Task: estimate the rev-vdW-DF2 result for InBNSb (P3m1).
Answer: ρ$_{calc}$ 6.450 g/cm^3, average nearest-neighbour interatomic distance 2.162 Å, cell parameter a 3.109 Å, cell parameter along the c axis 16.08 Å and ⟨d⟩ from the Sb site to its 3 NNs 2.265 Å

Q: What does r2SCAN give for Nb3CrN4 (Imm2) (at 12 GPa)?
A: The total DOS at the Fermi energy is 0.328 states/eV per atom.

Q: What does PW91 give for RuNiAl2 (P4/mmm) (+1.6% uniaxial strain along [001])?
A: The N(E) within ~0.2 eV of E$_F$ is 0.371 states/eV per atom, the mean magnitude of the group velocity on the Fermi surface is 5.140 10⁵ m/s, the E(ε) − E(0) is 2.592 meV atom⁻¹ and the uniaxial stress (+ tensile, − compressive) is 3.738 GPa.

Task: estimate the rev-vdW-DF2 result for Pb$_4$SnSeTe$_4$ (R3m).
Answer: theoretical minimum direct band gap 0.543 eV

Q: What does MACE-MPA-0 (machine-learned potential) give for TaNbC2 (R-3m)?
A: The formation energy from the elements is -0.59 eV/atom.

Task: estimate the PBE result for rutile hafnium oxide ((001)-plane biaxial strain: +3.6%).
Answer: mean atomic volume 13.4 Å³/atom
Measurements on unstrained HfO2 (P21/c) find a volume of 11.53 Å³/atom (diffraction).

Task: estimate the PBEsol result for stishovite (silica) (uniaxial strain ε = -1.5% along [100]).
Answer: min. optical phonon freq. at Γ (imag. as negative) 220.0 cm^-1 and ε$_∞$ (isotropic average) 3.463
Experiment gives unstrained SiO2 (amorphous) an electronic permittivity of 2.25.

Q: What does r2SCAN give for Ba$_3$HfTi$_2$O$_9$ (Pmm2) ((001)-plane biaxial strain: -0.8%)?
A: The cell parameter a is 4.028 Å, the b is 11.98 Å, the cell parameter along the c axis is 4.161 Å, the ρ$_{calc}$ is 6.867 g/cm^3, the average nearest-neighbour interatomic distance is 2.117 Å and the shortest Hf–neighbor distance in the first coordination shell is 2.014 Å.

Q: What does PBEsol give for TiRu$_2$NbO$_8$ (Cmmm) (remark: doubtful)?
A: The mean atomic volume is 10.7 Å³/atom.

Q: What does MACE-MPA-0 (machine-learned potential) give for Ag$_2$NiSn (Pm) (remark: without LO-TO splitting)?
A: The maximum zone-center phonon frequency (no LO-TO splitting) is 170 cm^-1.

Task: estimate the r2SCAN result for LiCuS (P4/nmm).
Answer: energy per atom referenced to the F$\bar{4}$3m atomic arrangement 26.57 meV atom⁻¹

Q: What does LDA give for Pt$_4$B$_3$ (C2/c)?
A: The N(E) within ~0.4 eV of E$_F$ is 0.231 states/eV per atom.

Task: estimate the MACE-MPA-0 (machine-learned potential) result for magnesium silicon arsenide (P3m1).
Answer: C$_{44}$ 12.74 GPa, ν$_H$ 0.374, polycrystalline longitudinal elastic wave velocity v$_l$ 4.261 km s⁻¹, aggregate shear-wave velocity V$_S$ 1.910 km s⁻¹ and Debye temperature (elastic) 218.7 K

Task: estimate the r2SCAN result for Ag$_2$AuBi (F$\bar{4}$3m).
Answer: ρ$_{calc}$ 12.45 g/cm^3, average nearest-neighbour interatomic distance 2.998 Å, cell parameter a 6.923 Å and ⟨d⟩ from the Ag site to its 8 NNs 2.998 Å

Task: estimate the SevenNet-0 (machine-learned potential) result for CoVSe$_4$ (Cmmm).
Answer: formation energy from the elements -0.32 eV/atom

Q: What does PET-MAD-S 1.6 (machine-learned potential) give for PbSi5C6 (P3m1) (remark: without LO-TO splitting)?
A: The maximum zone-center phonon frequency (no LO-TO splitting) is 902 cm^-1.